Computed values

Calculations on SnSiGe₂O₈ in P-1, triclinic with RPBE yield a calculated band gap of 1.43 eV.

With PBEsol, we obtain for tellurium-site antimony (Sb_Te) in TaTeF₂ in P4/mmm, tetragonal (1 in 8) a mean density of states in a window of roughly ±0.4 eV centred on EF of 0.521 states/eV per atom.

With LDA, we obtain for ZnSn₃O₄ in Pmm2, orthorhombic a conduction-band effective mass of 0.49 m_0.

Calculations on SnSi₃O₈ in Cmmm, orthorhombic with HSE06 yield a calculated maximum gap around the Fermi energy of 5.646 eV and a calculated energy of the lowest unoccupied state relative to the highest occupied state of 5.646 eV.

With LAK, we obtain for a neutral germanium-site vacancy (V_Ge) (site 5 of 6) in Ge₃Si in P3m1, trigonal (32-atom cell, Si-rich) (remark: doubtful: it includes the strain energy of another functional's geometry) a formation energy E_f of 2.89 eV.

Calculations on 3R-niobium diselenide in R3m, rhombohedral with PBE+D3(BJ) yield a mean atomic volume of 21.0 Å³/atom. Experimentally, it has a volume of 21.62 Å³/atom (diffraction).

Calculations on the (001) surface of ZrGe2 in Cmcm (3.8 Å film) with PBEsol (remark: doubtful) yield a mean density of states in a window of roughly ±0.2 eV centred on EF of 0.782 states/eV per atom.

Calculations on hexagonal gallium(II) sulfide with LDA (remark: doubtful: it includes the strain energy of another functional's geometry) yield a formation energy from the elements of -0.72 eV per atom. Measurements on GaS (P63/mmc) find a formation enthalpy of -46.4 kcal/mol (298 K, combustion calorimetry).